Calculations on hexagonal Cd2HgS3 (space group P6_3mc, hexagonal) with DFT-LDA yield a formation energy of -0.53 eV/atom.
With DFT (PBEsol), we obtain for CdHg3Te3Se (space group Cm) a transverse speed of sound in a polycrystal of 1.379 km/s and an elastic Debye temperature of 144.2 K.
With DFT (PBEsol), we obtain for tetragonal CaHgF4 (space group P4/mmm, tetragonal) (remark: doubtful) a hole mass (harmonic mean over directions) of 4.721 m_e.
Calculations on monoclinic ordered Sc0.5In0.5N (space group C2/m, monoclinic) (+1.2% uniaxial strain parallel to [001]) with r2SCAN meta-GGA yield a lattice constant a of 10.73 Å, a lattice constant b of 3.242 Å, a lattice constant c of 5.671 Å, a density of 6.405 g/cm³, a mean distance to the nearest neighbour of 2.271 Å and a shortest distance from N to its first shell of neighbours of 2.245 Å.
Calculations on BaRh3Sn2 (space group P6/mmm) with DFT-LDA (remark: doubtful: it includes the strain energy of another functional's geometry) yield a formation energy of -0.55 eV/atom.
With rVV10, we obtain for triclinic WSCl4 (space group P-1, triclinic) a volume of 25.6 Å³/atom. As measured, WSCl4 (P-1) has a volume of 26.27 Å³/atom (diffraction).
Calculations on rhombohedral ordered MgGa1.5Al0.5O4 (space group R3m, rhombohedral) with DFT (PBEsol) yield a formation energy of -2.36 eV/atom.
With rev-vdW-DF2, we obtain for Ta4Si3GeS4 (space group I-42m) a density of states within about 0.4 eV of the Fermi level of 0.416 states/eV per atom.
With r2SCAN meta-GGA, we obtain for orthorhombic Ta3P5 (space group Cmcm, orthorhombic) ((010) plane strained biaxially by +1.5%) a longest distance from Ta to its first shell of neighbours of 2.549 Å and a strain normal to the (010) plane of -0.901 %.
With r2SCAN meta-GGA, we obtain for monoclinic Mg2TiGeO6 (space group C2/m, monoclinic) (at the lattice parameters of Mg2SiGeO6) a lowest optical phonon at the zone centre (negative if imaginary) of 72.45 cm⁻¹, a mean electronic relative permittivity of 4.357 and a long-wavelength refractive index (mean over directions) of 2.087.
Calculations on tetragonal ScZr4 (space group I4/m, tetragonal) with PET-OMat-S (machine-learned potential) (remark: without LO-TO splitting) yield a highest zone-center phonon frequency of 186 cm-1.
Calculations on delafossite ScCuO2 (space group R-3m) (+1.5% biaxial strain in the (11-20) plane) with vdW-DF3-opt1 yield an energy relative to the unstrained cell of 5.329 meV/atom and a mean in-plane stress, positive in tension of 4.961 GPa.
With rVV10, we obtain for monoclinic ordered GaSe0.5S0.5 (space group C2/m, monoclinic) a theoretical band gap of 0.59 eV.
Calculations on MoPt2S6 (space group C2/m) with rVV10 yield a net magnetic moment of 0.20 μB/atom.
Calculations on NaLiTe (space group P4/nmm) with DFT (PBEsol) yield a volume of 24.5 Å³/atom. Measurements on NaLiTe (Pnma) find a volume of 25.07 Å³/atom (diffraction).
With r²SCAN+rVV10, we obtain for monoclinic RuGe2 (space group C2/m, monoclinic) (uniaxial strain ∥ [100]: +1%, transverse dimensions constant) a density of states within about 0.2 eV of the Fermi level of 0.162 states/eV per atom, an energy relative to the unstrained cell of 1.611 meV/atom and a uniaxial stress, positive in tension of 3.361 GPa.
Calculations on monoclinic CH4 (space group C2/c, monoclinic) (at 8 gigapascals) with HSE06 hybrid DFT yield a theoretical band gap of 9.85 eV.
With PBEsol+DMFT, we obtain for tetragonal MgLaRhSi2 (space group I-4m2, tetragonal) a largest lasting moment of a d shell in the paramagnet of 0.034 μB, a largest instantaneous moment of a d shell of 1.140 μB and a mass enhancement of the quasiparticles of 1.043.
With DFT (PBEsol), we obtain for YGaN2 (space group R3m) a formation energy of -0.89 eV/atom.
With r2SCAN meta-GGA, we obtain for AsTe3 (space group Pmmm) (on the lattice of SbTe3) (remark: without LO-TO splitting) a highest zone-center phonon frequency of 144 cm-1.
Calculations on tetragonal Ga2CS (space group I-42d, tetragonal) ((100) plane strained biaxially by -3.6%) with DFT (PBEsol) (remark: without LO-TO splitting) yield a highest zone-center phonon frequency of 720 cm-1.
Calculations on AgInSn (space group R-3m) with r2SCAN meta-GGA yield a resistivity times mean free path, ρλ (along c) of 10.83 10⁻¹⁶ Ω m².
Calculations on tetragonal Ru2Al3 (space group I4/mmm, tetragonal) (strained +1.12% in shear between [100] and [001]) with HSE06 hybrid DFT (remark: without LO-TO splitting) yield a highest zone-center phonon frequency of 422 cm-1.
With r2SCAN meta-GGA, we obtain for cubic Au3AsSe4 (space group P-43m, cubic) a density of states within about 0.2 eV of the Fermi level of 0.538 states/eV per atom.
Calculations on hexagonal ordered Fr3OI0.5Br0.5 (space group P-6m2, hexagonal) with HSE06 hybrid DFT yield a formation energy of -1.27 eV/atom.
Calculations on monoclinic ordered LiAgSe0.25S0.75 (space group Cm, monoclinic) with HSE06 hybrid DFT (remark: doubtful: it includes the strain energy of another functional's geometry) yield an energy of mixing from LiAgS and LiAgSe in the Pmn21 structure of 2.006 meV/atom.
With MACE-MPA-0 (machine-learned potential), we obtain for rhombohedral NbRu3Si4 (space group R3, rhombohedral) a shear modulus (Hill average) of 99.74 GPa, a Young's modulus (Hill average) of 258.6 GPa, an elastic constant C11 of 344.5 GPa, an elastic constant C12 of 142.8 GPa, an elastic constant C13 of 123.8 GPa and an elastic constant C33 of 444.0 GPa.
With HSE06+D3(BJ), we obtain for monoclinic ordered Sn0.5Ge0.5Se2 (space group C2/m, monoclinic) a theoretical smallest direct gap of 1.113 eV.
Calculations on rhombohedral InAl4N2As3 (space group R3m, rhombohedral) with PBEsol+D3(BJ) (remark: doubtful: it includes the strain energy of another functional's geometry) yield a formation energy of -0.33 eV/atom.
With HSE12, we obtain for orthorhombic ZrCu2Ni2Ga (space group Imm2, orthorhombic) a density of states within about 0.2 eV of the Fermi level of 0.438 states/eV per atom.
Calculations on monoclinic Ta2Nb7 (space group C2/m, monoclinic) ((100) biaxial strain, ε∥ = +2%, ε⊥ = 0) with r²SCAN+SOC yield a density of states within about 0.2 eV of the Fermi level of 1.460 states/eV per atom.
With HSE06 hybrid DFT, we obtain for tetragonal Pd2Cu2InSn (space group I4mm, tetragonal) ((110) biaxial strain, ε∥ = +1.6%, ε⊥ = 0) a theoretical band gap of 0.00 eV.